First-principles data

According to DFT-PBE, Li₃PS₂Se₂ [P2₁, No. 4] has an electron effective mass of 0.69 electron masses.
At the DFT-PBEsol level, Mg3GaP [Pm-3m] (remark: without LO-TO splitting) shows a highest zone-center phonon of 483 cm⁻¹.
At the DFT (r2SCAN) level, CoPd₆Si (cobalt palladium silicide) [P4/mmm, No. 123] shows a density of states within about 0.4 eV of the Fermi level of 0.693 states/eV per atom and a largest spin moment on one atom of 2.321 μB.
According to DFT-PBE, In2AlGaO6 [R3] (-3% biaxial strain in the (0001) plane) has a calculated smallest direct gap of 2.206 eV.
At the DFT (LDA) level, VMoS₄ (vanadium molybdenum sulfide) [P6̄m2, No. 187] shows a density of states within about 0.2 eV of the Fermi level of 0.514 states/eV per atom and a largest spin moment on one atom of 0.000 μB.
According to DFT-PBE, LuBiSc₂O₆ (lutetium bismuth scandium oxide) [P4/mmm, No. 123] has a calculated smallest direct gap of 1.413 eV.
At the PBE+U level, GdCr₆Ge₆ (gadolinium chromium germanide) [P6/mmm, No. 191] shows a lattice constant a of 5.123 Å and a lattice constant c of 8.326 Å. In experiments on it, a = 5.18, c = 8.29 Å (polycrystal, powder X-ray diffraction).
At the DFT-PBEsol level, Ta₃VO₁₀ (tantalum vanadium oxide) [Amm2, No. 38] (sheared by +3% between the [001] and [100] axes) shows a mean distance to the nearest neighbour of 1.821 Å and a longest distance from O to its first shell of neighbours of 1.992 Å.